MnPt8 (I4/mmm), +2.25% shear strain between [100] and [001] / MACE-MPA-0 (machine-learned potential) / strain energy Es: 2.220 meV per atom / shearing stress: 2.049 GPa
Ba2RhNbO6 (Fm-3m) / rSCAN (remark: doubtful: it includes the strain energy of another functional's geometry) / formation enthalpy: -2.64 eV atom⁻¹
MgIn2Se4 (I-42m) / DFT (LDA) / volume per atom: 26.9 Å³/atom
TiPtS2Se2 (P3m1) / optB88-vdW / volume per atom: 21.1 Å³/atom
MgZrRuRh (P4mm) / DFT-r2SCAN / formation enthalpy: -0.60 eV atom⁻¹
TiTaSi2 (Pmc21) / DFT-HSE06 / DOS near EF (about ±0.2 eV): 0.395 states/eV per atom
MgYPt2Si2 (P-3m1) / SCAN / volume per atom: 17.1 Å³/atom
Sc3TaO7 (C2221) / DFT-PBEsol (remark: without LO-TO splitting) / highest Γ-point phonon frequency: 928 cm^-1
WC-type MoP, +1.5% shear strain between [0001] and [11-20] / DFT-PBEsol / resistivity ρ at 300 K: 10.2 μΩ·cm
Ti3In2Al (P4/mmm), on the lattice of Sc3In2Al / DFT-r2SCAN / mean NN distance: 3.031 Å / average of the 12 shortest interatomic distances from the Ti site: 3.115 Å
RhCuAl2 (Fm-3m) / SCAN / volume per atom: 12.9 Å³/atom
CaLaIrNi (Amm2) / DFT-r2SCAN / volume per atom: 23.0 Å³/atom
CdHg3ZnSe5 (Imm2), at 8 GPa / DFT-r2SCAN / lowest optical-branch frequency at the BZ center (negative for an imaginary mode): -29.18 cm^-1
In2Al2PSb3 (R3m), -2% biaxial strain in the (0001) plane / LAK / DOS near EF (about ±0.2 eV): 0.027 states/eV per atom
BaAg2SiSe4 (I-42m), +0.5% biaxial strain in the (001) plane / PET-OMAD-S (machine-learned potential) / strain energy Es: 0.295 meV per atom / average in-plane stress (tensile positive): 0.373 GPa
L12 Fe3Ga, +1% biaxial strain in the (001) plane / LAK / DOS near EF (about ±0.2 eV): 0.619 states/eV per atom / average Fermi velocity: 3.711 10⁵ m/s / degree of spin polarisation around EF: -46.08 % / highest spin magnetic moment among all atomic sites: 2.824 Bohr magnetons / strain energy Es: 0.130 meV per atom / average in-plane stress (tensile positive): -0.050 GPa; vs expt.: unstrained Fe3Ga (Fm-3m): ordered moment = 2.5 μB (for Fe)
Ga2Al2As3Sb (Cmm2), +2% uniaxial strain along [010] / DFT-r2SCAN (remark: without LO-TO splitting) / highest Γ-point phonon frequency: 358 cm^-1
Cu2SnS3 (Imm2), at 3 GPa / DFT-r2SCAN / a-axis lattice constant: 3.831 Å / b-axis length: 11.35 Å / c: 5.313 Å / ρ_calc: 4.914 g cm⁻³ / mean NN distance: 2.288 Å / min. Cu–1NN distance: 2.261 Å; vs expt.: Cu2SnS3 (cubic, F-43m) at ambient pressure: density = 4.69 g/cm³ (X-ray density)
CuF3 (P6322), -2% biaxial strain in the (10-10) plane / BLYP+D3(BJ) / volume per atom: 10.9 Å³/atom
NiSi2 (Fm-3m), +3.6% biaxial strain in the (111) plane / HSE12s (remark: without LO-TO splitting) / highest Γ-point phonon frequency: 336 cm^-1
ScHf4 (I4/m) / rev-vdW-DF2 / formation enthalpy: 0.07 eV atom⁻¹
PdFeOTe (P4/nmm) / DFT-PBEsol / DOS near EF (about ±0.2 eV): 0.797 states/eV per atom / degree of spin polarisation around EF: -37.90 % / highest spin magnetic moment among all atomic sites: 2.724 Bohr magnetons
BaNi2Si2 (C2/m) / DFT-r2SCAN / resistivity ρ at 300 K: 26.6 μΩ·cm
RbBa2TaO5 (Immm), +0.8% biaxial strain in the (010) plane / SevenNet-l3i5+D3(BJ) (machine-learned potential) / strain energy Es: 1.361 meV per atom / average in-plane stress (tensile positive): 1.494 GPa